| Compound | Symmetry | Functional | Result | expt. |
|---|---|---|---|---|
| Nb₄O₅ | Cmmm | r²SCAN | bulk elastic modulus 229 GPa | - |
| Li₂TeI₆ | P3̄1m | a fit to the RPA's screening (on r2SCAN's bands) | inverse screening length 1.12 Å⁻¹ | - |
| BaZrN₂ | P4/nmm | GGA-PBE | ρ 5.78 g/cc; cohesive energy (E_coh) 5.95 eV atom⁻¹ | - |
| LiHgMoF₆ | P3̄1c | r2SCAN+U | atomic volume 13.4 Å3/atom | - |
| Na₂P₃ | C2/m | r2SCAN+rVV10 | formation enthalpy -0.42 eV atom⁻¹ | - |
| KIr₂As₂ | I4/mmm | r2SCAN+rVV10 | shear modulus G 39 GPa; modulus of elasticity in tension 98 GPa | - |
| BaAu₈As | Immm | r²SCAN | net magnetization 0.00 μB/atom | - |
| chalcopyrite magnesium silicon nitride | - | HSE | calculated energy band gap 4.75 eV | MgSiN2 (Pna21): band gap 5.6 eV (X-ray emission and absorption) |
| calcium carbonate | P2₁/m | r²SCAN | atomic volume 11.6 Å3/atom | CaCO3 (R-3c): volume 12.24 Å³/atom (diffraction) |
| Ca2Ir3Si | P63/mmc | r²SCAN | ρ 11.08 g/cc; decomposition energy (negative if stable) 98 meV per atom; total DOS at the Fermi energy 0.71 per eV per atom | - |
| SmTc₂ | P6₃/mmc | GGA-PBE | formation enthalpy -0.04 eV atom⁻¹ | - |
| NpZrB₄ | P6/mmm | r²SCAN | formation enthalpy -0.80 eV atom⁻¹ | - |